Compound	Symmetry	System	Functional	Remark	Result	observed
rutile germanium(IV) oxide	P42/mnm, tetragonal	-1.5% equibiaxial strain in (001)	GW (G₀W₀@PBE)	-	calculated minimum direct energy gap 3.244 eV	unstrained GeO2 (rutile, P42/mnm): band gap 4.68 eV
Ta4CN3	Pm-3m, cubic	-	SCAN	-	volume 11 Å^3/atom	-
Al4PAs3	P-43m, cubic	-	DFT (PBEsol)	-	volume 22 Å^3/atom	-
MoSeTe	P3m1	-0.75% biaxial strain in the (0001) plane	PET-OMat-S+D3(BJ) (machine-learned potential)	-	E_strain 1.420 meV atom⁻¹; ⟨σ_∥⟩ (tension positive) -1.412 GPa	-
In3AlP3Sb	Amm2, orthorhombic	-	DFT (PBEsol)	doubtful: it includes the strain energy of another functional's geometry	ΔE_f -0.2 eV/atom	-
LaPb3	Pm-3m, cubic	using the LaSn3 cell parameters	AM05	doubtful	⟨v_F⟩ 5.815 10⁵ m/s	-
Ga2PCl	R-3m, rhombohedral	-	PET-OMat-S (machine-learned potential)	-	ΔE_f -0.4 eV/atom	-
niobium(III) nitride (NbN)	I41md, tetragonal	-	DFT (PBEsol)	-	bulk elastic modulus 339 GPa	NbN (hexagonal epsilon-NbN, P63/mmc): bulk modulus 373.3 GPa (ceramic, 300 K, ultrasonic interferometry)
In4TeSeS2	P3m1, trigonal	-	PET-OMAD-S+D3(BJ) (machine-learned potential)	-	ΔE_f -0.4 eV/atom	-
InBSb2	P-4m2, tetragonal	-	revTPSS	doubtful	near-Fermi-level density of states (DOS, window half-width ≈ 0.2 eV) 0.125 states/eV per atom	-
W2Mo2Ru3Rh	Pm	-1.2% uniaxial strain along [100]	DFT (r2SCAN)	-	maximum first-shell bond length around molybdenum 2.774 Å; avg. transverse strain ε_T 0.404 %	-
CuSbPI	P3m1, trigonal	-	PBE+D3(BJ)	-	a 3.903 Å; unit cell dimension c 7.047 Å; volumetric mass density 6.129 g/cm³; mean nearest-neighbour distance 2.652 Å	-
TiMoS3	P21/m, monoclinic	-	rSCAN	-	calculated bandgap 0.0 eV	-
TaNb2Se6	C2/m, monoclinic	-1.5% equibiaxial strain in (001)	PBE+D3(BJ)	-	a 17.63 Å; b 3.378 Å; unit cell dimension c 6.168 Å; volumetric mass density 7.600 g/cm³; mean nearest-neighbour distance 2.568 Å; min. Nb–1NN distance 2.559 Å	-
Li2TaNbO6	C2, monoclinic	(100) in-plane biaxial strain of +2%, no out-of-plane cell relaxation	SCAN	doubtful	average electron effective mass 3.56 m₀	-
C5Si7	P3m1, trigonal	-	PW91	doubtful: it includes the strain energy of another functional's geometry	ΔE_f 0.1 eV/atom	-
21R-carborundum	R3m, rhombohedral	sheared by +2.25% between the [0001] and [1-100] axes	Vashishta (force field)	-	E_strain 2.055 meV atom⁻¹; τ_shear 2.786 GPa	-
SnSiGe2	P3m1, trigonal	-	DFT (PBEsol)	-	a 4.101 Å; unit cell dimension c 20.36 Å; volumetric mass density 4.906 g/cm³; mean nearest-neighbour distance 2.476 Å; min. Sn–1NN distance 2.572 Å; maximum first-shell bond length around tin 2.651 Å	-
berlinite (aluminium orthophosphate)	P3121, trigonal	at p = 5 GPa	DFT (PBE)	-	average electron effective mass 0.49 m₀	-
CrFeSe2	P-4m2, tetragonal	-	rev-vdW-DF2	-	ΔE_f -0.3 eV/atom	-
In3Au	Fm-3m, cubic	-	DFT-LDA	-	ΔE_f 0.0 eV/atom	-
Li3SbNi2O6	C2/c, monoclinic	-	DFT (PBEsol)	-	largest local spin magnetic moment μ_spin 1.552 μ_B	Li3SbNi2O6 (C2/m): ordered moment 1.62 μB (for Ni, low-temperature neutron powder diffraction)
chalcopyrite cadmium silicon diarsenide	-	-	HSE06@PBE	-	calculated minimum direct energy gap 1.320 eV	band gap 1.6 eV
TiZr3O8	I4/mmm, tetragonal	-	SevenNet-l3i5 (machine-learned potential)	-	volume 11 Å^3/atom	-
La6ZnSnC2	P4/mmm, tetragonal	using the La6ZnGeC2 cell parameters	revPBE	-	near-Fermi-level density of states (DOS, window half-width ≈ 0.2 eV) 0.885 states/eV per atom	-
CdCl2-type cadmium dibromide	-	-	rev-vdW-DF2	-	volume 30 Å^3/atom	-
Pb2TiSnO6	Pmm2	-	MACE-MPA-0 (machine-learned potential)	-	volume 14 Å^3/atom	-
CaMoO3	Cmcm, orthorhombic	(001) in-plane biaxial strain of -4.5%, no out-of-plane cell relaxation	DFT (PBE)	-	calculated bandgap 0.0 eV	-
CoNiSi2	P4/mmm, tetragonal	-	GFN1-xTB (tight binding)	-	lowest zone-center optical phonon frequency (negative if imaginary) 74.14 1/cm	-
HfTi4N5	Immm, orthorhombic	-	DFT (PBE)	-	a 3.054 Å; b 4.321 Å; unit cell dimension c 15.27 Å; volumetric mass density 7.253 g/cm³; mean nearest-neighbour distance 2.133 Å; min. N–1NN distance 2.116 Å	-
WMoSTe3	P3m1, trigonal	-	DFT (PBE)	doubtful: it includes the strain energy of another functional's geometry	ΔE_f -0.3 eV/atom	-
FePtNi2	Fm-3m, cubic	-	r2SCAN+rVV10	doubtful: a missing or small moment may come from starting with too little spin, or none	near-Fermi-level density of states (DOS, window half-width ≈ 0.2 eV) 2.039 states/eV per atom; ⟨v_F⟩ 2.006 10⁵ m/s	-